Al$_{2}$PtBa$_{2}$ in R$\bar{3}$m | HSE06 | calculated band gap 0.0 eV
(001)-oriented CaLiSb surface in Pnma, t$_{film}$ = 16.4 Å | r²SCAN | E$_{vac}$ − E$_{VBM}$ 2.8 eV
MgRh2Si in Fm-3m | PBEsol | average volume per atom 13 Å3/atom
ZnCu$_{2}$GeS$_{2}$Te$_{2}$ in Fmm2, neutral Zn antisite on the Te site, 32-atom simulation cell | r²SCAN | average nearest-neighbor outward relaxation at the defect site -0.014 angstrom | maximum change in position of a host atom 0.308 angstrom
(11$\bar{2}$0)-oriented ordered Cd$_{0.8}$Hg$_{0.2}$Se surface in R3m, t$_{film}$ = 4.3 Å | MACE-MPA-0+D3(BJ) (machine-learned potential) | γ$_{surf}$ 0.4 J/m²
BaPbHfZrO6 in F-43m | HSE06 | calculated band gap 4.3 eV
RuH in Fm-3m, (110) surface, 7.0 Å film | HSE06 | average DOS within approximately ±0.2 eV of the Fermi level 0.633 states/eV per atom
Fe$_{2}$BaH$_{6}$ in P6/mmm | r2SCAN+rVV10 | average DOS within approximately ±0.2 eV of the Fermi level 0.180 states/eV per atom | DOS spin polarization near E$_{F}$ -50.41 % | maximum site-projected spin moment 2.369 μB
InCuMgTe$_{3}$ in Cm | PBEsol | K$_{0}$ 45 GPa
BaMg2Au2 in I4/mmm, neutral Au interstitial, 25-atom cell | r2SCAN+D4 | average DOS within approximately ±0.4 eV of the Fermi level 0.480 states/eV per atom
AlIn$_{5}$As$_{3}$Sb$_{3}$ in Amm2, neutral Al antisite on the Sb site (6-fold site), 24-atom simulation cell | PBEsol | average nearest-neighbor outward relaxation at the defect site -0.073 angstrom | maximum change in position of a host atom 0.223 angstrom
(100)-oriented In$_{3}$Zn$_{2}$ surface in P4/mbm, t$_{film}$ = 10.8 Å | PET-OMat-S (machine-learned potential) | γ$_{surf}$ 0.4 J/m²
titanium aluminide in R$\bar{3}$m | r²SCAN | average volume per atom 17 Å3/atom
palmierite-type strontium orthovanadate, substitutional Ce on the Sr site (6-fold site), 1-in-6 replacement | HSE06 (remark: doubtful) | calculated largest gap near E$_{F}$ 2.133 eV; vs measured: undoped Sr3V2O8 (R-3m): band gap 3.45 eV (powder, 295 K, UV-visible diffuse reflectance)
Ga$_{2}$NiCuZr$_{8}$ in P422 | PET-OMat-S (machine-learned potential) | formation energy from the elements -0.3 eV atom⁻¹
AlGa$_{3}$P$_{2}$As$_{2}$ in Pm, neutral vacancy on the Ga sublattice (site 1 of 3), 32-atom simulation cell | PBEsol (remark: doubtful: the moment doesn't fit the electron count, so bands are partly filled on this k-mesh) | total spin magnetic moment of the cell 1.856 μB | maximum site-projected spin moment 0.211 μB
(10$\bar{1}$0)-oriented PdCo$_{3}$ surface in P6$_{3}$/mmc, t$_{film}$ = 8.9 Å | PBEsol | average DOS within approximately ±0.2 eV of the Fermi level 0.852 states/eV per atom | DOS spin polarization near E$_{F}$ -62.44 % | maximum site-projected spin moment 1.934 μB
Mn3Al2B2 in Cmmm, (100) surface, 7.1 Å film | WC | net magnetic moment μ 0.7 μ_B/atom
Pt$_{2}$YMg in P4/mmm | PBEsol | K$_{0}$ 126 GPa
AcFBrI in R3m | rVV10 | average volume per atom 31 Å3/atom
dithallium tritelluride in C2/m, substitutional Sb on the Te site (4-fold site), 1-in-18 replacement | MACE-MPA-0 (machine-learned potential) | substitution energy E$_{sub}$ 0.1 eV
CaGeN in P4/nmm | TPSS | average DOS within approximately ±0.4 eV of the Fermi level 0.169 states/eV per atom
SrNiO3 in Pnma, (001) surface, 10.7 Å film | r²SCAN | mean nearest-neighbour (NN) spacing 1.943 angstrom | slab thickness between the outermost nuclei 10.22 angstrom | shortest interatomic distance 1.718 angstrom
Ti$_{2}$NbSi$_{2}$C$_{5}$ in P3m1 | r²SCAN | average DOS within approximately ±0.4 eV of the Fermi level 0.310 states/eV per atom